r2SCAN+rVV10 gives AgYTe2 (P-3m1) a volume of 28.4 Å³ per atom.
r2SCAN gives monoclinic vanadium oxide (V6O13) (C2/m, #12) a largest atomic moment of 0.75 μB, a magnetisation of 0.22 T and a size of the spin polarisation at Fermi level of 100 %.
r2SCAN gives monoclinic AsAt3Ba3 (P2_1/m, #11) a volume of 49.3 Å³ per atom.
r2SCAN predicts that rhombohedral silver copper oxide (AgCu3O4) (R-3, #148) has a largest atomic moment of 0.53 μB, a magnetisation of 0.00 T and a lead of parallel spins over the best other order of -34 meV per magnetic atom.
r2SCAN gives monoclinic ordered CoSe0.5S1.5 (P2_1, #4) a volume of 14.8 Å³ per atom.
r2SCAN+U gives orthorhombic lithium vanadium oxide (LiV2O4) (Imma, #74) a spin polarisation of a current along its best direction of 0.0 %, a largest altermagnetic splitting of 0.00 eV and a mean altermagnetic splitting of 0.000 eV.
r2SCAN predicts that orthorhombic lithium barium calcium nitride (Li2Ba5CaN2) (Amm2, #38) has a formation energy of -0.39 eV per atom.
r2SCAN+U predicts that triclinic manganese fluoride (MnF2) (P-1, #2) has a largest atomic moment of 4.30 μB, a magnetisation of 0.98 T and a lead of parallel spins over the best other order of -8.6 meV per magnetic atom. Measurements on MnF2 (rutile, P42/mnm) find an ordered moment of 5 μB (for Mn).
r2SCAN+rVV10 gives tetragonal AgBaFTe (P4/nmm, #129) a magnetic moment of 0.00 μB per atom.
rev-vdW-DF2 gives rhombohedral S (R-3, #148) a density of 2.33 g/cm³ and an energy above competing phases of 31 meV/atom. When it is measured, the density is 2.14 g/cm³ (epsilon rhombohedral (S6 rings)).
PBE gives CeTiGeH (P4/nmm) a density of 6.43 g/cm³, an energy above competing phases of -24 meV/atom, a cohesive energy of 4.57 eV/atom and a states at Fermi level of 1.71 per eV per atom.
an optimally tuned hybrid (PBE-based, with a spin-orbit correction) gives chalcopyrite AlCuSe2 (I-42d, #122) a calculated excess of the least direct gap over the band gap, by the optimally tuned hybrid of 0.00 eV.
r2SCAN+rVV10 gives inverse trirutile Cr2O6Te a volume of 10.3 Å³ per atom. Experimentally, Cr2O6Te (P42/mnm) has a volume of 10.35 Å³/atom (diffraction).
PBE predicts that trigonal strontium germanide (SrGe2) (P-3m1, #164) has a magnetic moment of 0.00 μB per atom.
r2SCAN predicts that Ba2YF7 (Immm) has a volume of 15.6 Å³ per atom.
HSEsol gives Cs3Sb7 (R3m) a magnetic moment of 0.00 μB per atom.
r2SCAN with independent particles and HSE06's gap, at long wavelengths gives triclinic C2Li2O4 (P-1, #2) (gap: HSE06, wavelength: 589, thickness: 500) a long-wave refractive index by independent particles of 1.61 and a long-wave birefringence by independent particles of 0.341.
r2SCAN gives tetragonal Mg3Cd4Pb5 intermetallic (P4/mmm, #123) a density of 8.52 g/cm³, an energy above competing phases of 39 meV/atom, a cohesive energy of 1.98 eV/atom and a states at Fermi level of 0.38 per eV per atom.
r2SCAN predicts that PbEuZr2O6 (Imm2) has a density of 7.58 g/cm³, an energy above competing phases of 47 meV/atom and a cohesive energy of 6.47 eV/atom.
DD-r2SCANH with spin-orbit coupling predicts that BaCu2F8 (I422) has an excess of the least direct gap over the band gap by DD-r2SCANH of 0.04 eV.
r2SCAN+U+rVV10 predicts that tetragonal barium chromium chloride (BaCrCl4) (I4/mcm, #140) has a density of 3.27 g/cm³ and an energy above competing phases of 40 meV/atom.
r2SCAN+rVV10 gives rhombohedral yttrium antimonide (YSb) (R-3m, #166) a formation energy of -1.35 eV per atom. Experiment gives YSb (Fm-3m) a formation enthalpy of -249.3 kJ/mol (powder, high-temperature direct synthesis calorimetry).
r2SCAN+U gives VF5 (C2221) a magnetic moment of 0.00 μB per atom.
an optimally tuned hybrid (PBE-based, with a spin-orbit correction) predicts that trigonal BBaO5P (P3_121, #152) has a calculated excess of the least direct gap over the band gap, by the optimally tuned hybrid of 0.00 eV.
r2SCAN predicts that rhombohedral dysprosium sulfide (Dy2S3) (R-3c, #167) (remark: 4f moments left out) has a magnetic moment of 0.00 μB per atom.
r2SCAN+rVV10 gives trigonal rubidium manganese chromium oxide (RbMn3CrO8) (P-3m1, #164) a largest atomic moment of 2.57 μB, a magnetisation of 0.00 T and a lead of parallel spins over the best other order of -5 meV per magnetic atom.
PBE gives cubic V3Al intermetallic (Pm-3n, #223) a volume of 13.9 Å³ per atom.
r2SCAN predicts that LaFeRuSi2 (I-4m2) has a largest atomic moment of 2.42 μB, a magnetisation of 0.04 T, a size of the spin polarisation at Fermi level of 21 % and a lead of parallel spins over the best other order of -39 meV per magnetic atom.
PBEsol predicts that IrO2 (P42/mnm) has a formation energy of -0.88 eV per atom. Measurements on it find a formation enthalpy of -241.5 kJ/mol, or -0.8343 eV/atom (298 K).
r2SCAN+U predicts that tetragonal potassium nickel fluoride (K3NiF6) (I4/m, #87) has a calculated band gap of 1.36 eV.
r2SCAN predicts that hexagonal Mn4Be3 intermetallic (P6/mmm, #191) has a calculated band gap of 0.00 eV.
r2SCAN+rVV10 gives rhombohedral ordered Cs0.5K0.5H (R-3m, #166) a density of 2.74 g/cm³, an energy above competing phases of 19 meV/atom and a cohesive energy of 1.88 eV/atom.